Simulation summary

PET-OMAD-S (machine-learned potential) predicts that rhombohedral AuInP2 (R3m, #160) has a cell volume per atom of 22.8 Å^3/atom.
PBEsol gives trigonal MnNbPSb (P3m1, #156) (at 2 GPa) a cell volume per atom of 16.1 Å^3/atom.
CHGNet 0.3.0 (machine-learned potential) predicts that cubic LuNi4Sn (F-43m, #216) (+0.5% biaxial strain in the (001) plane) has a cell volume per atom of 14.2 Å^3/atom. Measurements on unstrained LuNi4Sn (F-43m) find a volume of 14.18 Å³/atom (diffraction).
PBE gives trigonal CoNi2Si6 (P-3m1, #164) (-1.5% biaxial strain in the (0001) plane) a cell volume per atom of 12.8 Å^3/atom.
PBEsol gives orthorhombic Ga2Pt2SrTi (Imm2, #44) (at 2 GPa) a cell volume per atom of 18.8 Å^3/atom.
r2SCAN gives rhombohedral AlLaO6ScY (R3, #146) (+2.4% biaxial strain in the (10-10) plane) a cell volume per atom of 12.2 Å^3/atom.
rev-vdW-DF2 gives hexagonal MoSe2Te2W (P-6m2, #187) a cell volume per atom of 22.9 Å^3/atom.
PBE+D3 gives orthorhombic BiInO3 (Pnma, #62) (+1% biaxial strain in the (001) plane) a cell volume per atom of 14.4 Å^3/atom. In the lab, unstrained BiInO3 (Pnma) shows a volume of 13.99 Å³/atom (diffraction).
PBEsol gives monoclinic HfSi2Zr (P2_1/c, #14) a cell volume per atom of 17.0 Å^3/atom.
PBEsol gives monoclinic GeO8Si2Zr (C2, #5) a cell volume per atom of 17.2 Å^3/atom.
PBE predicts that rhombohedral Al2AsSb (R3m, #160) (+2% biaxial strain in the (11-20) plane) has a cell volume per atom of 27.5 Å^3/atom.
PBE gives Sc2GaAl3N6 (C2/m) (C2/m order with 57% unlike pairs) a cell volume per atom of 9.8 Å^3/atom.
PET-OMat-S (machine-learned potential) gives cubic AgAlCdSc (F-43m, #216) a cell volume per atom of 19.2 Å^3/atom.
PBEsol gives hexagonal AlAuNd (P6_3/mmc, #194) a cell volume per atom of 21.7 Å^3/atom.
PBEsol predicts that tetragonal MoN3Ti2 (I4/mmm, #139) (at 16 GPa) has a cell volume per atom of 9.1 Å^3/atom.
PET-MAD-S 1.6 (machine-learned potential) gives tetragonal AsClF2La2 (P4mm, #99) a cell volume per atom of 20.4 Å^3/atom.
PBE gives Zr3TiS8 (Amm2) a cell volume per atom of 20.2 Å^3/atom.
PET-OMat-S (machine-learned potential) gives rhombohedral AlGa5N6 (R3, #146) (+1% uniaxial strain along [0001]) a cell volume per atom of 11.6 Å^3/atom.
LDA gives TeZn (+1% biaxial strain in the (111) plane) a cell volume per atom of 27.0 Å^3/atom. Measurements on unstrained TeZn (F-43m) find a volume of 28.08 Å³/atom (diffraction).
PBEsol gives hcp Cd (at 4.5 GPa) (remark: doubtful: the cell may not be fully relaxed) a cell volume per atom of 19.5 Å^3/atom. As measured, Cd (P63/mmc) at ambient pressure has a volume of 21.59 Å³/atom (diffraction).
PBEsol gives rhombohedral H3InMn (R3m, #160) a cell volume per atom of 8.0 Å^3/atom.
LAK predicts that rhombohedral CGe4Si4Sn (R3m, #160) (at 6 GPa) has a cell volume per atom of 19.9 Å^3/atom.
r2SCAN+D3(BJ) gives tetragonal InNbS4 (I-4, #82) a cell volume per atom of 26.5 Å^3/atom.
PET-OMat-S (machine-learned potential) gives monoclinic Mo3W4 (C2/m, #12) (-0.75% uniaxial strain along [001]) a cell volume per atom of 16.0 Å^3/atom.
PET-OMAD-S (machine-learned potential) gives monoclinic Ge2STe (Pm, #6) a cell volume per atom of 24.3 Å^3/atom.
rev-vdW-DF2 gives monoclinic ReSe4W (P2_1/m, #11) a cell volume per atom of 21.1 Å^3/atom.
PBEsol gives tetragonal HfO8Zr3 (P-4m2, #115) (+2.25% biaxial strain in the (100) plane) a cell volume per atom of 11.3 Å^3/atom.
PBE predicts that rhombohedral CNTi2 (R-3m, #166) (+1.2% uniaxial strain along [1-100]) has a cell volume per atom of 9.9 Å^3/atom.
PET-MAD-S 1.6 (machine-learned potential) predicts that half-Heusler MgCuSb (F-43m) (+0.75% biaxial strain in the (001) plane) has a cell volume per atom of 19.8 Å^3/atom. When unstrained MgCuSb (F-43m) is measured, the volume is 19.55 Å³/atom (diffraction).
PBE+D3(BJ) predicts that trigonal Se3TeTi2 (P3m1, #156) (+1% biaxial strain in the (0001) plane) has a cell volume per atom of 22.6 Å^3/atom.
PBEsol predicts that orthorhombic Al3As2Sb (Imm2, #44) (-2% biaxial strain in the (001) plane) has a cell volume per atom of 24.4 Å^3/atom.
PBEsol predicts that rhombohedral AlBP2 (R3m, #160) has a cell volume per atom of 15.8 Å^3/atom.